Calculated properties

At the r2SCAN meta-GGA level, La7NiPt4 [Cm] shows a shear modulus μ of 14.0 GPa, a Young's modulus of elasticity of 38.8 GPa, a lateral contraction ratio ν of 0.38, a ρ of 8.60 g/cm³, a B of 54.3 GPa and a universal elastic anisotropy (AU) of 1.7.
According to r2SCAN+rVV10, CaAsSe3 [P1] has a shear modulus μ of 12.2 GPa, a Young's modulus of elasticity of 31.6 GPa, a lateral contraction ratio ν of 0.29, a ρ of 4.44 g/cm³, a B of 23.3 GPa and a universal elastic anisotropy (AU) of 2.5.
At the r2SCAN meta-GGA level, Zn3MnS4 [P3m1, trigonal] shows a shear modulus μ of 29.5 GPa, a Young's modulus of elasticity of 78.1 GPa, a lateral contraction ratio ν of 0.32, a ρ of 3.93 g/cm³, a B of 72.9 GPa and a universal elastic anisotropy (AU) of 0.25.
At the r2SCAN meta-GGA level, HfZr9In2 [P4/mmm, tetragonal] shows a shear modulus μ of 49.0 GPa, a Young's modulus of elasticity of 126 GPa, a lateral contraction ratio ν of 0.29, a ρ of 7.50 g/cm³, a B of 97.9 GPa and a universal elastic anisotropy (AU) of 1.0.
According to r2SCAN meta-GGA, Sr3Ni2Zn2P4 [P-3m1, trigonal] has a shear modulus μ of 46.6 GPa, a Young's modulus of elasticity of 117 GPa, a lateral contraction ratio ν of 0.25, a ρ of 4.78 g/cm³, a B of 77.3 GPa and a universal elastic anisotropy (AU) of 0.15.
At the r2SCAN+U level, Sr2PbO4-type manganese orthogermanate shows a shear modulus μ of 73.5 GPa, a Young's modulus of elasticity of 194 GPa, a lateral contraction ratio ν of 0.32, a ρ of 5.66 g/cm³, a B of 182 GPa and a universal elastic anisotropy (AU) of 0.84. Experiment gives it a density of 5.69 g/cm³ (δ, Sr2PbO4 type, powder, X-ray density). Experiment gives Mn2GeO4 (olivine, Pnma) a bulk modulus of 123 GPa (powder, 300 K, high-pressure synchrotron x-ray diffraction).
At the r2SCAN+rVV10 level, CuMnInSe3 [Cm, monoclinic] shows a shear modulus μ of 19.0 GPa, a Young's modulus of elasticity of 51.7 GPa, a lateral contraction ratio ν of 0.36, a ρ of 5.35 g/cm³, a B of 60.5 GPa and a universal elastic anisotropy (AU) of 1.0.
At the r2SCAN meta-GGA level, Mg4Pd5Ga [P4/mmm, tetragonal] shows a shear modulus μ of 30.7 GPa, a Young's modulus of elasticity of 84.3 GPa, a lateral contraction ratio ν of 0.37, a ρ of 7.51 g/cm³, a B of 112 GPa and a universal elastic anisotropy (AU) of 6.3.